Calculated properties

We ran r2SCAN meta-GGA on alpha-Ga2O3 (space group R-3c) and found that its cell volume per atom is 10 Å^3/atom. As measured, Ga2O3 (C2/m) has a volume of 10.44 Å³/atom (273 K, diffraction).

We ran r2SCAN meta-GGA on Al3Zr2Ge (space group Pmm2) and found that its cell volume per atom is 18 Å^3/atom.

We ran r²SCAN+D3(BJ)-ATM on Ba4N2HI (space group R-3m) and found that its cell volume per atom is 27 Å^3/atom.

When AlB2-type magnesium diboride (space group P6/mmm) (uniaxial [11-20] strain of +1.5%) is calculated with r2SCAN meta-GGA, the cell volume per atom is 10 Å^3/atom. In the lab, unstrained MgB2 (P6/mmm) shows a volume of 9.68 Å³/atom (diffraction).

We ran PET-OMAD-S+D3(BJ) (machine-learned potential) on ordered Hf0.5Zr0.5S2 (space group P-3m1) and found that its cell volume per atom is 20 Å^3/atom.

When P2Te3 (space group C2/m) is calculated with PBEsol+D3, the cell volume per atom is 25 Å^3/atom.

We ran r²SCAN+D3(BJ) on Sb2Se2Te (space group R-3m) and found that its cell volume per atom is 29 Å^3/atom. Experiment gives Sb2Se2Te (R3m) a volume of 28.79 Å³/atom (diffraction).

We ran SevenNet-l3i5 (machine-learned potential) on CdScY (space group I4mm) and found that its cell volume per atom is 26 Å^3/atom.

When Ge7C (space group Pm) is calculated with r2SCAN meta-GGA, the cell volume per atom is 20 Å^3/atom.

We ran DFT-LDA on zirconium disulfide (ZrS2) (space group P63mc) (-4.5% isotropic strain within the (0001) plane) and found that its cell volume per atom is 20 Å^3/atom.

We ran DFT-LDA on GaAlIn2As2PSb (space group Pm) and found that its cell volume per atom is 26 Å^3/atom.

When silver (Ag) (uniaxial [111] strain of +1.6%) is calculated with SCAN, the cell volume per atom is 17 Å^3/atom. In the lab, unstrained Ag (Fm-3m) shows a volume of 17.05 Å³/atom (293 K, diffraction).

When MoZrHfTe6 (space group P3m1) is calculated with rVV10, the cell volume per atom is 29 Å^3/atom.

When MnNb5 (space group Cmmm) is calculated with r2SCAN meta-GGA, the cell volume per atom is 17 Å^3/atom.

When Zr3Mo3C4 (space group C2) is calculated with DFT (PBEsol), the cell volume per atom is 13 Å^3/atom.

When Ga4PAsSb2 (space group P-4m2) is calculated with DFT-LDA, the cell volume per atom is 24 Å^3/atom.

We ran r2SCAN meta-GGA on Ga4AlN3O3 (space group Pmm2) and found that its cell volume per atom is 12 Å^3/atom.

When C11b AlCr2 (uniaxial [100] strain of +1%) is calculated with DFT-LDA, the cell volume per atom is 12 Å^3/atom.

We ran r²SCAN+rVV10 on wurtzite beryllium selenide and found that its cell volume per atom is 17 Å^3/atom.

We ran HSE06 hybrid DFT on AgAu2Cu2 (space group C2/c) and found that its cell volume per atom is 15 Å^3/atom.

When CdZn2WAs4 (space group I-42m) is calculated with r2SCAN meta-GGA, the cell volume per atom is 24 Å^3/atom.

We ran DFT-LDA on Li2CdIn (space group F-43m) and found that its cell volume per atom is 18 Å^3/atom.

When CdBeO2 (space group I-42d) (P = 4.5 GPa) is calculated with SOGGA, the cell volume per atom is 10 Å^3/atom.

We ran DFT-LDA on SnGe2SiO8 (space group C2/m) and found that its cell volume per atom is 9 Å^3/atom.